DFT results

hexagonal GaS (gallium(II) sulfide) in P-6m2 (-1.5% (0001) biaxial strain) was studied in LDA, where its calculated smallest direct gap equals 1.932 eV. In experiments on unstrained GaS (P63/mmc), the smallest direct gap is 2.92 eV (modulated reflectance at room temperature).
cubic MgLaHg2 in Fm-3m was studied in PBE, where its density of states within about 0.2 eV of the Fermi level equals 0.496 states/eV per atom and its mean Fermi velocity equals 7.150 10⁵ m/s.
BaZrSi3O9 in P-6c2 (-1.5% biaxial strain in the (0001) plane) was studied in PET-MAD-S 1.6+D3(BJ) (machine-learned potential), where its volume equals 14 Å³ per atom.
paraelectric lithium niobate was studied in HSE06, where its calculated smallest direct gap equals 3.846 eV. Measurements on LiNbO3 (R3c) find a smallest direct gap of 4.12 eV (optical absorption).
Within PBE, orthorhombic InAlPSb in Pmm2 is found to have a calculated smallest direct gap of 0.307 eV.
rhombohedral TaMoC2 in R-3m (+1.2% (10-10) biaxial strain) was studied in PBEsol, where its volume equals 11 Å³ per atom.
Within WC, ReCuPt4Ga2 in R-3m (remark: doubtful) is found to have a net magnetic moment of 0.1 μB per atom.
PdIn in Pm-3m was studied in revPBE, where its volume equals 18 Å³ per atom.
Within MACE-MPA-0+D3(BJ) (machine-learned potential), orthorhombic Ba3ZrTi2O9 in Cmmm (uniaxial [100] strain of -3%) is found to have a volume of 13 Å³ per atom.
Within PBE, monoclinic PbMgZnN2 in P2/c is found to have a lowest optical phonon at the zone centre (negative if imaginary) of -106.9 cm⁻¹.
monoclinic Sn3GeO8 in P2/m was studied in rigid-ion Morse (force field), where its volume equals 11 Å³ per atom.
orthorhombic TaTi2C3 in Immm (+4.5% shear, axes [001] and [100]) was studied in PBE, where its mean distance to the nearest neighbour equals 2.131 Å, its shortest distance from Ti to its first shell of neighbours equals 2.117 Å and its longest distance from Ti to its first shell of neighbours equals 2.249 Å.
Within PBE, rhombohedral K4Ni7Ge2 in R-3m is found to have a volume of 20 Å³ per atom.
KTaO3 in Pm-3m (started as P4/mbm) was studied in PBEsol, where its volume equals 13 Å³ per atom. Measurements on KTaO3 (Pm-3m) find a volume of 12.69 Å³/atom (298 K, diffraction).
orthorhombic Eu2Mn2Zn3Sb in Cmcm was studied in PBE+U, where its formation energy equals -0.2 eV per atom.
Within revPBE, Mn2PtPd in P4/mmm (remark: not the ground state) is found to have a net magnetic moment of 2.2 μB per atom.
trigonal InAl2BN4 in P3m1 was studied in HSE06, where its calculated smallest direct gap equals 2.140 eV.
Within HSE06@PBE, Mg2SnSiN4 in I-4 is found to have a calculated band gap of 3.4 eV.
Within MACE-MPA-0 (machine-learned potential), rhombohedral TaNbMn2Ru4 in R-3m is found to have a volume of 15 Å³ per atom.
Within HSE06, monoclinic LuScTa2O8 in P2 is found to have a calculated band gap of 5.7 eV.
rhombohedral AgAu3O2 in R-3m (+1.5% (0001) biaxial strain) was studied in HSE06@PBE, where its calculated band gap equals 1.7 eV.
Within MS2, wurtzite copper(I) bromide is found to have a volume of 23 Å³ per atom. Experimentally, it has a volume of 23.77 Å³/atom (diffraction).
Within LAK, trigonal Si3Ge2Sn in P3m1 (+3.6% (0001) biaxial strain) is found to have a calculated smallest direct gap of 0.186 eV.
D022 VPt3 in I4/mmm (uniaxial [110] strain of -2%) was studied in PBE, where its density of states within about 0.2 eV of the Fermi level equals 0.882 states/eV per atom, its mean Fermi velocity equals 3.317 10⁵ m/s, its spin polarisation near the Fermi level equals 27.47 % and its largest spin moment on one atom equals 0.591 μB. Experimentally, unstrained VPt3 (phase not stated) has an ordered moment of 1 μB (for V, 1.7 K, atomically ordered).